Simulation summary

alpha-nickel(II) sulfide was studied in PBE, where its average volume per atom equals 13.4 Å³ per atom. When it is measured, the volume is 13.71 Å³/atom (300 K, diffraction). Hf2Ge [I4/mcm] was studied in PBEsol, where its average volume per atom equals 18.8 Å³ per atom. tetragonal AlBN₂ [#115] (shear strain of +3% between the [001] and [100] directions) was studied in r2SCAN, where its CBM effective mass equals 0.42 m₀. Within PBEsol, L11 PtCu [#166] (+1.5% [0001] uniaxial strain) is found to have a ρ × λ parallel to the c axis of 13.09 10⁻¹⁶ Ω m², a total energy per atom referenced to zero strain of 2.630 meV/atom and a uniaxial stress (+ tensile, − compressive) of 3.977 GPa. half-Heusler ZrCoSb [#216] was studied in PBEsol, where its K0 equals 150 GPa. When ZrCoSb (F-43m) is measured, the bulk modulus is 135 GPa. rhombohedral AlNbC [#160] was studied in r2SCAN, where its average volume per atom equals 12.6 Å³ per atom. cubic Cu₃OI [#221] was studied in r2SCAN, where its near-Fermi-level density of states (DOS, window half-width ≈ 0.2 eV) equals 0.177 states/eV per atom. cubic PtCu₂Al [#225] was studied in r2SCAN, where its ρ equals 11.08 g/cm³, its mean nearest-neighbor separation equals 2.571 Å, its lattice parameter a equals 5.937 Å and its average distance from the Pt site to its 8 nearest neighbors equals 2.571 Å.